Simulation summary

At the SevenNet-0 (machine-learned potential) level, Hf3ZrSe8 (Amm2) shows a ΔE$_{f}$ of -1.15 eV atom⁻¹.

According to PBE+D3(BJ), stage-1 rubidium graphite (at a pressure of 8 GPa) (remark: doubtful) has an electronic DOS in a window of about ±0.4 eV centered on the Fermi energy of 0.168 states/eV per atom.

At the GGA-PBEsol level, Ti$_{2}$Si$_{3}$C$_{5}$ (P3m1, #156) (-1% strain applied along the [0001] axis) shows an avg. transverse strain ε$_{T}$ of 0.252 %.

According to PET-MAD-S 1.6 (machine-learned potential), Sc$_{3}$InN$_{4}$ (P4/mmm, #123) has an atomic volume of 11.6 Å^3/atom.

Experiment gives unstrained Sc2O3 (Ia-3) a volume of 11.92 Å³/atom (diffraction). At the GGA-PBEsol level, monoclinic scandium(III) oxide (+4.5% strain applied along the [001] axis) shows an atomic volume of 11.2 Å^3/atom.

At the PBE+U level, Os$_{2}$NiO$_{6}$ (R-3m, #166) shows a net magnetization of 0.14 μ_B/atom.

According to optB88-vdW, WRuIrCo (Pmmm, #47) (+0.75% strain applied along the [100] axis) (remark: without LO-TO splitting) has a highest phonon wavenumber at q = 0 (without LO–TO splitting) of 224 cm-1.

At the GGA-PBE level, Ga$_{3}$Al$_{2}$Sb$_{5}$ (Imm2, #44) (remark: doubtful) shows an electron band mass of 0.04 mₑ.

At the GGA-PBEsol level, a sheet of NiBi2Te4 shows an electronic DOS in a window of about ±0.2 eV centered on the Fermi energy of 0.698 states/eV per atom.

At the PET-OMat-S (machine-learned potential) level, FeGa$_{2}$Se$_{4}$ (I-42m, #121) shows a ΔE$_{f}$ of -0.44 eV atom⁻¹.

According to GGA-PBE, WO3 (Pm-3m) (-1.5% uniaxial strain along [110]) has an elastic strain energy of 2.359 meV/atom and a σ (uniaxial, tension positive) of -3.414 GPa.

According to PET-OMAD-S (machine-learned potential), Pd$_{2}$GeSi (Pmc2$_{1}$, #26) (remark: without LO-TO splitting) has a highest phonon wavenumber at q = 0 (without LO–TO splitting) of 344 cm-1.

According to DFT-LDA, Ga$_{4}$Se$_{3}$S (P3m1, #156) has a harmonic average of the effective mass of holes over crystal directions of 0.256 mₑ.

According to GGA-PBE, CuAu-ordered InGaSb$_{2}$ ([100] axis strained by +2.4%, remaining dimensions unchanged) has a lowest q = 0 optical phonon frequency ν$_{opt}$ (minus sign if imaginary) of 47.99 cm-1.

According to PBE+U, Pb$_{3}$NiNb$_{2}$O$_{9}$ (Cm, #8) has a ΔE$_{f}$ of -2.21 eV atom⁻¹.

According to PET-OMAD-S (machine-learned potential), CsCl-type RuTi has an isotropic aggregate V$_{P}$ of 6.260 km s⁻¹, a S-wave velocity of the polycrystalline material of 3.429 km s⁻¹ and a Debye temperature Θ$_{D}$ from the average sound velocity of 471.1 K.

As measured, unstrained InTe (I4/mcm) has a band gap of 0.22 eV (polycrystal, optical absorption). According to rSCAN, InTe (P63/mmc) (on the lattice of InSe) has a calculated electronic band gap of 0.42 eV.

According to PET-MAD-S 1.6 (machine-learned potential), AgCuPdBi (F-43m, #216) has an elastic stiffness constant C$_{11}$ of 84.38 GPa, an elastic stiffness constant C$_{12}$ of 100.1 GPa and an elastic stiffness constant C$_{44}$ of -11.09 GPa.

According to GGA-PBE, TaWB$_{4}$ (P-6m2, #187) has a density ρ of 11.86 g/cm3, a mean nearest-neighbour distance of 1.950 Å, a unit-cell edge length a of 3.034 Å, a c lattice constant of 14.33 Å and an average nearest-neighbor distance at the 10-coordinate Ta site of 2.412 Å.

At the GFN1-xTB (tight binding) level, InGaP$_{2}$ (P3m1, #156) shows an atomic volume of 24.1 Å^3/atom.

According to GGA-PBEsol, barium dititanate (C2, #5) (biaxially strained by -3.6% in the (100) plane) has a harmonic average of the effective mass of holes over crystal directions of 2.036 mₑ, an elastic strain energy of 27.59 meV/atom and an avg. in-plane stress (+ = tension) of -10.51 GPa.

According to GGA-PBE, Zr10Pb7 (P-31m) has an electronic DOS in a window of about ±0.4 eV centered on the Fermi energy of 0.678 states/eV per atom.

According to DFT-LDA, GaAlO$_{3}$ (R-3c, #167) has an atomic volume of 9.1 Å^3/atom.

According to DFT-LDA, tetragonal CsO2 (I4/mmm) (-3.6% biaxial strain in the (001) plane, other dimensions held) has a calculated electronic band gap of 0.00 eV.

At the WC level, WVO$_{4}$ (Cmmm, #65) (+2.4% strain applied along the [100] axis) shows an electronic DOS in a window of about ±0.2 eV centered on the Fermi energy of 0.509 states/eV per atom, a spin polarization P close to the Fermi level of 20.22 %, a max. atomic spin moment m$_{s}$ of 1.368 Bohr magnetons, an elastic strain energy of 9.941 meV/atom and a σ (uniaxial, tension positive) of 12.40 GPa.

At the GGA-PBE level, WReO$_{6}$ (P4/mmm, #123) (shear strain of +1.2% between the [001] and [100] directions) shows an electronic DOS in a window of about ±0.2 eV centered on the Fermi energy of 0.172 states/eV per atom, an elastic strain energy of 0.412 meV/atom and a shear component of the stress tensor of 0.793 GPa.

According to GGA-PBE, RbGeBrI$_{2}$ (Cm, #8) (+2.4% strain applied along the [001] axis) has a harmonic average of the effective mass of holes over crystal directions of 0.367 mₑ, an elastic strain energy of 0.789 meV/atom and a σ (uniaxial, tension positive) of 0.228 GPa.

According to HSE03, CuInSn2O6 (Pmm2) (-2.4% uniaxial strain along [001]) has a net magnetization of 0.01 μ_B/atom.

According to GGA-PBEsol, Pb2ZrTiO6 (P4mm) (-2% uniaxial strain along [110]) has a unit-cell edge length a of 3.954 Å, a c lattice constant of 8.571 Å, a density ρ of 8.052 g/cm3, a mean nearest-neighbour distance of 2.057 Å, a shortest Ti–X distance (X in the first shell) of 1.770 Å and a maximum first-shell bond length around titanium of 1.770 Å.

According to MEAM (force field), MnFeCo$_{6}$ (P4/mmm, #123) (biaxially strained by +0.8% in the (110) plane) has an atomic volume of 11.3 Å^3/atom.

At the MACE-MPA-0 (machine-learned potential) level, MoRe$_{2}$O$_{9}$ (P4/mmm, #123) shows an atomic volume of 13.8 Å^3/atom.

At the GGA-PBEsol level, ScGaN$_{2}$ (C2/m, #12) shows an atomic volume of 10.3 Å^3/atom.